First-principles data

SiO2 in P6222
functional: DFT (r2SCAN)
cell volume per atom: 13.6 Å³ per atom
observed: volume 13.23 Å³/atom (diffraction)

Pb4Te3S in Pm-3m
functional: DFT (r2SCAN)
cell volume per atom: 32.9 Å³ per atom

Sn₃MgSe₄ in Pm3̄m
functional: DFT-PBE
cell volume per atom: 26.4 Å³ per atom

Bi₂OS₂ in P4/nmm
functional: PBE+D3(BJ)
cell volume per atom: 21.6 Å³ per atom